DFT results

HSE06+D3(BJ) gives TiVMoSnS8 in No. 10 an atomic volume of 18.5 Å³/atom.
PBEsol predicts that mercury(II) selenide (HgSe) in No. 154 (uniaxial [1-100] strain of -0.75%) has an atomic volume of 25.2 Å³/atom. When unstrained HgSe (F-43m) is measured, the volume is 28.07 Å³/atom (diffraction).
rVV10 predicts that Tl2O2ClI in Pmm2 has a DOS near EF (about ±0.4 eV) of 0.206 states/eV per atom.
RPA@r²SCAN predicts that ZrTaTi2 in Fm-3m has an enthalpy of formation of 0.15 eV atom⁻¹.
mBEEF predicts that VSeTe in No. 156 has a magnetic moment per atom of 0.45 μ_B/atom.
PBEsol predicts that Hf2MoCu in P4/mmm has a DOS near EF (about ±0.2 eV) of 0.854 states/eV per atom, an avg. Fermi velocity vF of 4.039 10⁵ m/s, an isotropic shear modulus μ (Hill approximation) of 57.15 GPa, a Hill-averaged Young's modulus of 151.9 GPa, a c11 of 236.5 GPa and a c12 of 129.3 GPa.
PBEsol on HSE06 bands with spin–orbit coupling gives half-Heusler LiCaP in F-43m an orientation-averaged electron mobility at 300 K of 47.07 cm²/Vs.
MACE-MPA-0 (machine-learned potential) predicts that Ba2Zn4BiP3 in No. 21 (remark: doubtful: it relaxed to a cell whose proportions differ from the given one's by over 8%) has a transverse acoustic velocity vT in polycrystalline form of 1.719 km/s and a Debye temperature from elastic constants of 204.0 K.